* Co3 Ge1 Pt1 Si3 (No. 6): MACE-MPA-0 (machine-learned potential) lowest Γ-point phonon frequency excluding acoustic modes (imaginary reported as negative) 97.79 cm^-1
* rhombohedral Sb2Se3 (R-3m): DFT-LDA (remark: without LO-TO splitting) highest-frequency Γ mode without LO–TO splitting 207 cm^-1 [expt.: Sb2Se3 (orthorhombic Pbnm, Pnma): highest zone-centre phonon = 213.3 cm⁻¹ (single crystal, Raman spectroscopy)]
* F4 Mo1 N2 Si1 (No. 38): GLLB-SC calculated bandgap energy 3.9 eV
* S (elemental sulfur) (No. 221): r2SCAN meta-GGA (remark: doubtful) Fermi-surface average of vF 15.29 10⁵ m/s, GH 17.21 GPa, E_Hill 48.60 GPa, elastic constant C11 125.0 GPa, elastic constant C12 75.04 GPa, ν_VRH 0.412 [expt.: S (Fddd): Young's modulus = 19.4 GPa; S (amorphous, glassy): shear modulus = 2.1 GPa (273 K), Poisson's ratio = 0.379 (273 K)]
* Al2 Ga1 In1 O6 (No. 8), under biaxial strain of +4.5% in the (100) plane, other dimensions fixed: PBE+D3(BJ) (remark: doubtful) directional harmonic mean hole mass ⟨1/mh*⟩⁻¹ 3.329 m_0
* low cristobalite (silicon(IV) oxide), +1% axial strain in the [110] direction: HSE06@PBE calculated bandgap energy 7.4 eV [expt.: unstrained SiO2 (phase not stated): band gap = 9.0 eV (300 K)]
* Cd1 Cr1 S1 Te1 (No. 156), under uniaxial strain of +1% in the [1-100] direction, other dimensions fixed: PET-OMat-S (machine-learned potential) E_strained − E_unstrained 0.539 meV per atom, uniaxial stress (+ tensile, − compressive) 0.754 GPa
* H3Cu2O3Br (R-3m): r2SCAN meta-GGA mass density 4.316 g/cc, mean nearest-neighbor separation 1.345 Å, lattice parameter a 6.984 Å, c-axis lattice parameter 14.10 Å [expt.: CuBr2(Cu(OH)2)3 (phase not stated): density = 4 g/cm³]
* Ta3W2C5 (R-3m), at 6 GPa: r2SCAN meta-GGA ΔV/V -1.626 %
* Au1 Pt1 Si2 (No. 11): DFT (PBE) mass density 10.86 g/cc, mean nearest-neighbor separation 2.405 Å, lattice parameter a 5.808 Å, lattice parameter b 3.669 Å, c-axis lattice parameter 6.436 Å, conventional unit-cell parameter β 91.19 °
* CaF2 (calcium difluoride) (No. 225): LDA+U GH 47.11 GPa, E_Hill 122.5 GPa, elastic constant C11 185.0 GPa, elastic constant C12 60.46 GPa, elastic constant C44 39.04 GPa [expt.: shear modulus = 42 GPa (cubic, polycrystal, 293 K), Young's modulus = 111 GPa (polycrystal), C11 = 164.4 GPa (single crystal, 293 K, ultrasonic), C12 = 43.98 GPa (single crystal, 298 K), C44 = 33.7 GPa (single crystal, 298 K, adiabatic)]
* Nb1 S2 Se2 W1 (No. 187): optB88-vdW density of states within about 0.2 eV of the Fermi energy 0.463 states/eV per atom
* B2 In1 Mn2 (No. 65): DFT (PBEsol) formation energy per atom -0.2 eV atom⁻¹
* Bi2V2O7 (Fd-3m): PBE+U largest local magnetic moment (spin contribution) 1.060 μB
* B5 Ga3 N6 P2 (No. 156): r2SCAN+rVV10 formation energy per atom 0.1 eV atom⁻¹
* Ge3 Si1 (No. 187), +1.5% axial strain in the [0001] direction: TPSS calculated lowest direct band-gap energy E_dir 0.464 eV